First-principles data

BaF2 (Fm-3m), on the lattice of PbF2 by DFT-PBE → calculated minimum direct energy gap 7.386 eV; vs experiment: unstrained BaF2 (Fm-3m): smallest direct gap = 11.0 eV (far-UV reflectance)